Simulation summary

crystal; space group; case; theory; remark; result; lab value
HfPSe; Immm; -; MS0; doubtful: it includes the strain energy of another functional's geometry; E_f -1.13 eV/atom; -
antiperovskite Ca₃SnO; Pm-3m; uniaxially strained by +0.75% along [111]; WC; -; atomic volume 22.0 A^3/atom; unstrained Ca3SnO (Pm-3m): volume = 22.59 Å³/atom (diffraction)
MoCoB2; Pnma; -; DFT (r2SCAN); -; "mass density 8.047 g/cc; average nearest-neighbor distance 1.969 angstrom; a 5.225 angstrom; unit cell dimension b 3.141 angstrom; lattice parameter c 8.877 angstrom; average distance from the Co site to its 5 nearest neighbors 2.033 angstrom"; -
CsHg; Pm-3m; -; DFT (r2SCAN); doubtful; relative total energy (P-1 phase taken as zero) 55.63 meV atom⁻¹; -
HfZrTiSe₆; Cm; uniaxially strained by -1% along [100]; HSE06+D3; -; "computed E_g^dir 0.809 eV; ΔE vs. the undeformed cell 0.795 meV atom⁻¹; uniaxial normal stress (compression negative) -1.184 GPa"; -
CuAg₅As₂S₈; C2; at a pressure of 1.5 GPa; hybrid DFT (HSE06); -; "maximum distance from As to its first-shell neighbors 2.204 angstrom; relative volume change -2.551 %"; -
FeCo2Ga; Fm-3m; -; DFT (r2SCAN); -; computed energy gap 0.00 eV; band gap = 0 eV (metallic, no gap)
ZnPdAg₃; Cm; -; PET-MAD-S 1.6 (machine-learned potential); -; atomic volume 16.2 A^3/atom; -
Ti3HfCN3; P4/mmm; +1.5% uniaxial strain along [110]; GFN1-xTB (tight binding); -; "ΔE vs. the undeformed cell 2.399 meV atom⁻¹; uniaxial normal stress (compression negative) 4.726 GPa"; -
W₅Mo₄Fe; P4/mmm; cell parameters taken from Nb₅Mo₄Fe; DFT (r2SCAN); -; "electronic density of states near the Fermi level (within about 0.2 eV) 0.496 states/eV per atom; degree of spin polarisation around E_F -10.97 %; maximum site-projected spin moment 2.683 μB"; -
MnNi₂Mg₃; P4/mmm; -; MACE-MPA-0 (machine-learned potential); not the ground state; "G_Hill 33.01 GPa; VRH-averaged elastic modulus E 85.31 GPa; elastic stiffness constant C11 99.55 GPa; elastic stiffness constant C12 45.09 GPa; elastic stiffness constant C13 62.30 GPa; elastic stiffness constant C33 78.37 GPa"; -
PbTiAs₂O₈; P-3; -; optB86b-vdW; -; E_f -1.81 eV/atom; -